Computed values

crystal  symmetry  method  result  lab value
rock-salt LiBr  Fm-3m  vdW-DF-cx  lattice parameter along the a axis 5.449 Å  a = 5.5 Å (rock-salt, powder X-ray diffraction)
rhodochrosite (MnCO3)  R-3c  r2SCAN0  lattice parameter along the a axis 4.754 Å; unit-cell parameter c 15.572 Å  a = 4.773, c = 15.642 Å (295 K, diffraction)
KZn4(BO3)3  P2/c  rVV10  lattice parameter along the a axis 6.952 Å; lattice constant b 5.049 Å; unit-cell parameter c 12.511 Å; lattice angle β 92.48 °  -
sphalerite-type CdSe  -  HSEsol  lattice parameter along the a axis 6.070 Å  a = 6.05 Å (cubic, 300 K)
cubic Laves phase CeAl2  -  RPBE  lattice parameter along the a axis 8.026 Å  a = 8.04 Å (C15 (Cu2Mg type))
Sr4V2O4(Se2O5)(SeO3)4  Fdd2  GGA-PBEsol  lattice parameter along the a axis 12.066 Å; lattice constant b 25.332 Å; unit-cell parameter c 12.815 Å  a = 12.158, b = 25.161 Å (single crystal, 296 K, single-crystal X-ray diffraction, on the paper's own axes)
cubic perovskite KMnF3  Pm-3m  DFT-LDA  lattice parameter along the a axis 4.078 Å  a = 4.189 Å (cubic perovskite, 298 K)
mohite (Cu2SnS3)  -  AM05  lattice parameter along the a axis 6.604 Å; lattice constant b 11.439 Å; unit-cell parameter c 6.632 Å; lattice angle β 109.65 °  a = 6.66, b = 11.54, c = 6.66 Å (powder, XRD, on the paper's own axes)
Eu3In2P4  Pnnm  PBE0  lattice parameter along the a axis 6.842 Å; lattice constant b 16.079 Å; unit-cell parameter c 4.270 Å  a = 6.699, b = 16.097, c = 4.271 Å (90 K, diffraction, on the paper's own axes)
Ba6BiB3S12  P21/c  vdW-DF3-opt2  lattice parameter along the a axis 12.834 Å; lattice constant b 21.031 Å; unit-cell parameter c 8.302 Å; lattice angle β 101.42 °  -
Ba2TbNbO6  I4/m  GGA-PBE  lattice parameter along the a axis 6.007 Å; unit-cell parameter c 8.576 Å  a = 5.984, c = 8.482 Å (diffraction)
NiSO4  Cmcm  HSEsol  lattice parameter along the a axis 5.113 Å; lattice constant b 7.806 Å; unit-cell parameter c 6.265 Å  a = 5.155, b = 7.842, c = 6.338 Å (diffraction, on the paper's own axes)
L12 HfRh3  -  vdW-DF-cx  lattice parameter along the a axis 3.898 Å  a = 3.911 Å (diffraction)
LaVO4  P21/c  r2SCAN0  lattice parameter along the a axis 6.695 Å; lattice constant b 7.253 Å; unit-cell parameter c 8.367 Å; lattice angle β 125.76 °  b = 7.276, c = 6.717 Å (monoclinic monazite, 300 K, P21/n setting, powder XRD, on the paper's own axes)
LaRh  Cmcm  BEEF-vdW  lattice parameter along the a axis 4.003 Å; lattice constant b 11.377 Å; unit-cell parameter c 4.287 Å  -
half-Heusler YPtSb  -  SCAN  lattice parameter along the a axis 6.539 Å  a = 6.532 Å (powder)